{"formula": "In4Ga4As3Sb5", "sg": "Pmm2", "case": "V(Sb)^0 center (site 5 of 5), 32-atom cell", "xc": "DFT (r2SCAN)", "mean radial shift ⟨Δr⟩ of the defect's first neighbours (negative if inward) [Å]": -0.102, "largest atomic shift in the host crystal [Å]": 0.811}
{"formula": "ordered PbS0.75Te0.25", "sg": "Pm", "case": "Te(i)^0 center, 32-atom cell", "xc": "PBE0", "calculated largest gap near EF [eV]": 1.420, "calculated gap between the highest occupied and lowest unoccupied levels [eV]": 1.420}
{"formula": "Rh2B", "sg": "Pnma", "case": "(010) surface, 7.5 Å film", "xc": "DFT-PBEsol", "γ_surf [J m-2]": 2.35}
{"formula": "Pb3Sn2Se2Te3", "sg": "C2/m", "case": "(100) surface, 12.7 Å film", "xc": "HSE12", "calculated bandgap [eV]": 0.75}
{"formula": "AlIn4GaP4As2", "sg": "Cm", "xc": "DFT (r2SCAN)", "calculated bandgap [eV]": 0.99}
{"formula": "orthorhombic antimony selenide", "xc": "r2SCAN+rVV10", "remark": "doubtful: it includes the strain energy of another functional's geometry", "ΔHf [eV/atom]": -0.29, "observed": "formation enthalpy -128 kJ/mol (at 298.15 K, by direct synthesis calorimetry)"}
{"formula": "Fe4Ge(110) surface", "sg": "I4/m", "case": "4.4 Å film", "xc": "hybrid DFT (HSE06)", "electronic DOS in a window of about ±0.2 eV centered on the Fermi energy [states/eV per atom]": 0.342, "spin polarization ratio near the Fermi energy [%]": -43.74, "largest atomic spin magnetic moment [Bohr magnetons]": 3.221}
{"formula": "TaNbVW", "case": "slab model of the (110) surface, about 11 Å thick, with Hf for the outermost Nb", "xc": "HSE12s", "calculated bandgap [eV]": 0.00}
{"formula": "Sc2CoSiGe(010) surface", "sg": "C2/m", "case": "7.9 Å film", "xc": "DFT (r2SCAN)", "γ_surf [J m-2]": 2.09}
{"formula": "Co7Ge", "sg": "Pmm2", "case": "V(Co)^0 center (site 1 of 5), 32-atom cell", "xc": "SOGGA", "electronic DOS in a window of about ±0.4 eV centered on the Fermi energy [states/eV per atom]": 1.173, "spin polarization ratio near the Fermi energy [%]": -59.97, "net spin magnetic moment per cell [Bohr magnetons]": 40.04, "largest atomic spin magnetic moment [Bohr magnetons]": 1.679}
{"formula": "Ba6Cu3AlGa20", "sg": "C222", "xc": "DFT (r2SCAN)", "lattice constant a [Å]": 6.343, "b-axis length [Å]": 19.06, "c [Å]": 10.82}
{"formula": "TaPt2Si3", "case": "slab model of the (010) surface, about 9 Å thick (on the ordered crystal's own axes)", "xc": "DFT-PBEsol", "electronic DOS in a window of about ±0.2 eV centered on the Fermi energy [states/eV per atom]": 0.423}
{"formula": "discandium carbide", "sg": "P-3m1", "case": "Hf(Sc) center, 1 in 18", "xc": "hybrid DFT (HSE06)", "electronic DOS in a window of about ±0.4 eV centered on the Fermi energy [states/eV per atom]": 0.566}
{"formula": "TlHfSe2Cl", "sg": "P21/m", "xc": "N12", "remark": "doubtful: it includes the strain energy of another functional's geometry", "ΔHf [eV/atom]": -1.12}
{"formula": "TaSe2", "sg": "P-6m2", "xc": "DFT (LDA)", "electronic DOS in a window of about ±0.4 eV centered on the Fermi energy [states/eV per atom]": 0.681}
{"formula": "Hf2NiAl3", "sg": "P63/mmc", "case": "Mo(Hf) center, 1 in 12", "xc": "optB88-vdW", "electronic DOS in a window of about ±0.4 eV centered on the Fermi energy [states/eV per atom]": 0.778}